Q: What does r2SCAN+U give for Sr3Ti2TcO9 (space group No. 12)?
A: The maximum local magnetic moment is 1.55 Bohr magnetons, the magnetization is 0.00 T and the energy change from FM to the most stable non-FM ordering is -75 meV per magnetic atom.

Q: What does r2SCAN+U+rVV10 give for SnVO2 (space group No. 2) (remark: the magnetic order is undecided)?
A: The maximum local magnetic moment is 1.50 Bohr magnetons, the magnetization is 0.00 T, the magnitude of the spin polarization at the Fermi level is 6 % and the energy change from FM to the most stable non-FM ordering is -4 meV per magnetic atom.

Task: estimate the r2SCAN meta-GGA result for Y2MgSnO6 (space group No. 14).
Answer: formation energy from the elements -3.10 eV atom⁻¹

Task: estimate the r2SCAN meta-GGA result for Sr2FeAuS4 (space group No. 6).
Answer: formation energy from the elements -1.37 eV atom⁻¹

Task: estimate the r2SCAN meta-GGA result for Ti3Si (space group Cmcm).
Answer: cell volume per atom 16.2 Å³ per atom

Q: What does r2SCAN meta-GGA give for a (01-15)-oriented Nb2VMn3 surface (space group No. 166)?
A: The surface formation energy is 2.54 J m⁻².

Task: estimate the r2SCAN+U result for ScMo2(BO3)3 (space group No. 165).
Answer: theoretical density 4.52 g/cm³ and formation energy ΔEcp relative to the most competing phases 0 meV atom⁻¹

Q: What does PBE0 give for cristobalite-like BPO4?
A: The cell volume per atom is 10.7 Å³ per atom.
In the lab, it shows a volume of 10.38 Å³/atom (diffraction).

Task: estimate the r2SCAN meta-GGA result for a (111)-oriented Sr4Tc5O15 surface (space group No. 83).
Answer: surface formation energy 1.28 J m⁻²

Q: What does r2SCAN meta-GGA give for Sr2ZnO2(SeO4) (space group No. 14)?
A: The cell volume per atom is 15.4 Å³ per atom.

Task: estimate the r2SCAN meta-GGA result for Ti3V2Mo3C8 (space group No. 194).
Answer: shear modulus 209 GPa and Young's modulus E 513 GPa

Q: What does HSE06, with r2SCAN's spin-orbit correction give for K3BiTe3 (space group P213) (light: 520, lifetime: 1, gap: HSE06, bands: semilocal)?
A: The theoretical absorber band gap in the cell is 1.72 eV.

Task: estimate the r2SCAN meta-GGA result for TlBiO4 (space group P21/c).
Answer: r2SCAN full-QHA average linear CTE at 300 K 4.4 10⁻⁶/K and percentage of the positive CTE contribution offset by negative-Grüneisen modes at 300 K (r2SCAN) 25 %

Q: What does r2SCAN+rVV10 give for FeRu2S6 (space group P21/c) (no spin)?
A: The cell volume per atom is 14.2 Å³ per atom.

Q: What does r2SCAN meta-GGA give for AgGaSiO5 (space group No. 129) (remark: the magnetic order is undecided)?
A: The maximum local magnetic moment is 0.53 Bohr magnetons, the magnetization is 0.25 T, the magnitude of the spin polarization at the Fermi level is 99 % and the energy change from FM to the most stable non-FM ordering is 3 meV per magnetic atom.

Q: What does r2SCAN+U give for CuAuVO5 (space group C2/m)?
A: The cell volume per atom is 14.2 Å³ per atom.

Q: What does HSE06 hybrid DFT give for BiNbReO6 (space group P-1)?
A: The theoretical direct gap Eg^dir is 2.15 eV, the theoretical density is 8.50 g/cm³ and the formation energy ΔEcp relative to the most competing phases is 47 meV atom⁻¹.

Q: What does r2SCAN+rVV10 give for BiSc2AlTe5 (space group No. 6)?
A: The cell volume per atom is 31.4 Å³ per atom.

Q: What does r2SCAN meta-GGA give for FeIr (space group No. 166)?
A: The formation energy from the elements is -0.12 eV atom⁻¹.

Q: What does r2SCAN meta-GGA give for ZrTi5C3 (space group No. 12)?
A: The theoretical density is 4.88 g/cm³, the formation energy ΔEcp relative to the most competing phases is 71 meV atom⁻¹, the cohesive energy per atom is 6.45 eV atom⁻¹ and the Fermi-level density of states is 0.60 per eV per atom.

Q: What does r2SCAN+rVV10 give for KZnSb (space group No. 194)?
A: The formation energy from the elements is -0.50 eV atom⁻¹.

Q: What does optB86b-vdW give for K3Cu3P2 (space group R-3m)?
A: The theoretical density is 3.38 g/cm³ and the formation energy ΔEcp relative to the most competing phases is -44 meV atom⁻¹.

Q: What does r2SCAN meta-GGA give for Ta3Nb2Fe7 (space group No. 164)?
A: The formation energy from the elements is -0.04 eV atom⁻¹.

Q: What does r2SCAN meta-GGA give for Cr8B (space group No. 186)?
A: The maximum local magnetic moment is 2.54 Bohr magnetons and the magnetization is 0.00 T.

Task: estimate the r2SCAN meta-GGA result for Cr3Ga (space group Pm-3n).
Answer: shear modulus 71 GPa and Young's modulus E 169 GPa

Q: What does r2SCAN meta-GGA give for Mn4As2HBr (space group No. 115)?
A: The theoretical density is 4.65 g/cm³, the formation energy ΔEcp relative to the most competing phases is 182 meV atom⁻¹ and the cohesive energy per atom is 3.12 eV atom⁻¹.

Q: What does r2SCAN+rVV10 give for Cd3ZnTe4 (space group P-43m)?
A: The K0 is 45 GPa.

Task: estimate the G₀W₀@r2SCAN, before the exciton result for Ge3SiO8 (space group No. 65).
Answer: theoretical G₀W₀ quasiparticle gap (excitonic effects neglected) 5.28 eV

Task: estimate the r2SCAN+DMFT at 600 K with a fixed double counting, paramagnetic result for NbCrMnGaC2 (space group P-6m2) (double counting: fixed, bands: r2scan, kelvin: 600).
Answer: DMFT bandgap Eg in the PM phase 0.0 eV, largest long-time local moment (z component, paramagnetic DMFT) 1.27 Bohr magnetons and largest unscreened (instantaneous) local moment along one axis within DMFT 2.28 Bohr magnetons

Task: estimate the r2SCAN+rVV10 result for Y2C3Sb (space group No. 12).
Answer: theoretical density 5.11 g/cm³, formation energy ΔEcp relative to the most competing phases 113 meV atom⁻¹, cohesive energy per atom 6.34 eV atom⁻¹ and Fermi-level density of states 0.29 per eV per atom

Q: What does r2SCAN+rVV10 give for TaAs (space group No. 187)?
A: The theoretical density is 12.35 g/cm³, the cohesive energy per atom is 6.36 eV atom⁻¹ and the Fermi-level density of states is 0.137 per eV per atom.

Task: estimate the the RPA on a reaction (on r2SCAN's orbitals, with some energies from r2SCAN) result for Sc2CrS4 (space group No. 141) (reaction: anode_Li) (remark: from its rivals).
Answer: RPA-calculated mean Li half-cell voltage on discharge to 0.05 V 0.76 V